## NaO2Y (R-3m)
PBE results
lattice constant a: 3.420 Å
lattice constant c: 16.73 Å
density: 4.230 g/cm³
mean distance to the nearest neighbour: 2.360 Å
shortest distance between two atoms: 2.297 Å
experimental value: a = 3.405, c = 16.601 Å (powder XRD)